In the lab, SiC (P63mc) shows a band gap of 3.2 eV (2H). HSE06@PBE predicts that 2H-SiC has a calculated widest gap in the density of states around EF of 3.226 eV and a calculated HOMO-LUMO energy gap ΔEHL of 3.226 eV.

LDA predicts that a two-dimensional crystal of zirconium molybdenum sulfide ZrMoS4 in #59 (thickness of 2 layers) has a cleavage energy Ecl of 0.4 J/m2.

PBE predicts that neutral H in an interstitial position (H_i) in delta3-MoN (32-atom cell, N-rich growth conditions) (remark: doubtful: it includes the strain energy of another functional's geometry) has a formation enthalpy of 2.3 eV.

PBE gives Ge at the Sb position (GeSb) (site 2 of 2) in Ga3AsSb2 in #156 (25% Ge-doped) a lattice constant a of 4.228 Å, a c of 10.48 Å, an average nearest-neighbor distance at the 4-coordinate dopant site of 2.537 Å and a ΔV/V (per-atom volumes) of -3.262 %.

Experiment gives NbSi2 (P6222) a volume of 14.60 Å³/atom (diffraction). LDA gives C11b NbSi2 in #139 an atomic volume of 14 Å^3/atom.

r²SCAN+D3(BJ) gives a neutral Se vacancy in Hg2SSe in P3m1 (under -3% of biaxial strain in the (0001) plane, 36-atom cell, from the pure elements) (remark: doubtful: it includes the strain energy of another functional's geometry) a formation enthalpy of 1.4 eV.

PBE gives InBi in P63/mmc (remark: doubtful) an avg. Fermi velocity vF of 8.177 10⁵ m/s.

AM05 predicts that Sn4GeSi7 in #6 has a calculated widest gap in the density of states around EF of 0.261 eV and a calculated HOMO-LUMO energy gap ΔEHL of 0.261 eV.